Calculated properties

Formula & Space group & System & Functional & Remark & Result & measured \\
\hline
C & Fd-3m & - & r2SCAN & without LO-TO splitting & maximum zone-center phonon frequency (no LO-TO splitting) 1323 cm⁻¹ & highest zone-centre phonon = 1332 cm⁻¹ (diamond, single crystal, Raman) \\
monoclinic ordered Zr$_{0.5}$Ti$_{0.5}$O$_2$ & P2$_1$, no. 4 & - & PBEsol & doubtful & m$_e$* 1.91 m_e & - \\
tetragonal TiTaNbC$_3$ & I4mm, no. 107 & - & SevenNet-l3i5 (machine-learned potential) & without LO-TO splitting & maximum zone-center phonon frequency (no LO-TO splitting) 720 cm⁻¹ & - \\
tetragonal YRh$_2$Si$_2$ & I4/mmm, no. 139 & P = 2 GPa & MACE-MPA-0 (machine-learned potential) & - & cell volume per atom 16.4 Å³ per atom & - \\
InGaSb2 & Pmn21 & - & LAK & - & computed E$_g$ (direct) 0.323 eV & Ga0.5In0.5Sb (alloy, F-43m): band gap = 0.43 eV \\
trigonal ordered Sn$_{0.5}$Si$_{0.125}$Ge$_{0.375}$ & P3m1, no. 156 & -1.5% (0001) biaxial strain & PBEsol & - & cell volume per atom 27.4 Å³ per atom & - \\
rhombohedral CuGaCr$_2$Se$_6$ & R3, no. 146 & +0.5% axial strain in the [0001] direction & PBEsol & - & cell volume per atom 19.3 Å³ per atom & - \\
InP2N3 & Cm & - & GW (G0W0 from PBE) & - & computed E$_g$ (direct) 1.396 eV & - \\
orthorhombic InAuO & Cmme, no. 67 & - & MACE-MPA-0 (machine-learned potential) & without LO-TO splitting & maximum zone-center phonon frequency (no LO-TO splitting) 543 cm⁻¹ & - \\
tetragonal ordered Ti$_{0.5}$Zr$_{0.5}$C & P4/mmm, no. 123 & - & revPBE & - & electronic density of states near the Fermi level (within about 0.2 eV) 0.154 states/eV per atom; ⟨v$_F$⟩ 4.860 10⁵ m/s; polycrystalline shear modulus in the Voigt-Reuss-Hill approximation 163.6 GPa; Young's modulus E in the Hill approximation 394.2 GPa; elastic constant C$_{11}$ 435.6 GPa; elastic constant C$_{12}$ 125.5 GPa & - \\
CdHgZn2S4 & Cm & -2% biaxial strain in the (100) plane & PBEsol & - & cell volume per atom 21.5 Å³ per atom & - \\
willemite-II trisilicon tetranitride & - & +2% (001) biaxial strain & GFN1-xTB (tight binding) & - & strain energy per atom 7.738 meV/atom; average in-plane stress (σ$_{xx}$ + σ$_{yy}$)/2 (tensile > 0) 5.923 GPa & - \\
monoclinic CsLiH$_4$SO$_5$ & Cm, no. 8 & -1.5% (001) biaxial strain & r2SCAN+rVV10 & - & m$_e$* 1.07 m_e & - \\
TiRu3Al6 & Amm2 & at 10 GPa & SevenNet-l3i5 (machine-learned potential) & - & cell volume per atom 13.5 Å³ per atom & - \\
zincblende gallium(III) nitride & - & +2.25% axial strain in the [111] direction & LDA & - & cell volume per atom 11.7 Å³ per atom & unstrained GaN (P63mc): volume = 11.52 Å³/atom (diffraction) \\
hexagonal BaAgAs & P6$_3$/mmc, no. 194 & +3% (10$\bar{1}$0) biaxial strain & LDA & - & computed energy gap 0.00 eV & - \\
monoclinic ordered W$_{0.75}$Mo$_{0.25}$SeTe$_{0.75}$S$_{0.25}$ & Pm, no. 6 & - & PBE+D3(BJ) & - & cell volume per atom 21.1 Å³ per atom & - \\
PtTe2 & P-3m1 & +3% uniaxial strain along [0001] & rev-vdW-DF2 & - & minimum optical phonon frequency ω$_{min}$ at the Γ point (imaginary modes negative) 103.0 cm⁻¹ & - \\
rhombohedral HfWCN & R3m, no. 160 & - & rev-vdW-DF2 & - & electronic density of states near the Fermi level (within about 0.2 eV) 0.316 states/eV per atom; ⟨v$_F$⟩ 6.272 10⁵ m/s & - \\
cubic AlVRe$_2$ & F$\bar{4}$3m, no. 216 & +3% axial strain in the [001] direction & PBE & - & D(E$_F$) 0.907 states/eV per atom; ⟨v$_F$⟩ 3.777 10⁵ m/s & - \\
cubic WAu & Pm$\bar{3}$m, no. 221 & - & r2SCAN & - & cell volume per atom 16.6 Å³ per atom & - \\
monoclinic HfPtS$_4$ & P2/m, no. 10 & - & vdW-DF-C09 & - & minimum optical phonon frequency ω$_{min}$ at the Γ point (imaginary modes negative) -86.54 cm⁻¹ & - \\
Bi$_2$Sb$_4$Se$_3$Te$_6$ & - & two-dimensional structure, biaxial strain ε$_∥$ = +2% & HSE06 & - & E$_{vac}$ − E$_{VBM}$ 5.56 eV & - \\
WMo3N4 & P63mc & +1% biaxial strain in the (0001) plane & WC & - & computed energy gap 0.00 eV & - \\
Cs2SnGeBr6 & P4/m & +2.4% biaxial strain in the (100) plane, other dimensions held & SevenNet-l3i5 (machine-learned potential) & doubtful & strain energy per atom 6.059 meV/atom; average in-plane stress (σ$_{xx}$ + σ$_{yy}$)/2 (tensile > 0) 1.012 GPa & - \\
rhombohedral zinc tin trioxide (ZnSnO$_3$) & R3m, no. 160 & (0001) biaxial strain, ε$_∥$ = +2.4%, ε$_⊥$ = 0 & rev-vdW-DF2 & - & computed energy gap 0.00 eV & ZnSnO3 (phase not stated): band gap = 3.5 eV (1e+20 carriers per cm³) \\
trigonal ordered ZnSe$_{0.5}$S$_{0.5}$ & P3m1, no. 156 & - & r2SCAN+D3(BJ)-ATM & - & computed E$_g$ (direct) 2.104 eV & - \\
Mo3WSe8 & Pmm2 & - & PBE+D3(BJ) & - & hole effective mass (harmonic mean over directions) 0.904 m_e & - \\
Cs2NaFeF6 & Fm-3m & -4.5% biaxial strain in the (001) plane & PBE & - & net magnetic moment μ 0.50 μ_B/atom & - \\
Pb2SbVO6 & Pmm2 & - & SevenNet-0 (machine-learned potential) & - & cell volume per atom 13.5 Å³ per atom & - \\
rhombohedral MoSeTe & R3m, no. 160 & - & PBE+D3(BJ) & - & ΔH$_f$ -0.45 eV/atom & - \\
trigonal ZnPbPAs & P3m1, no. 156 & in the ZnSnPAs lattice & MACE-MPA-0 (machine-learned potential) & - & bulk modulus B$_0$ 66 GPa & - \\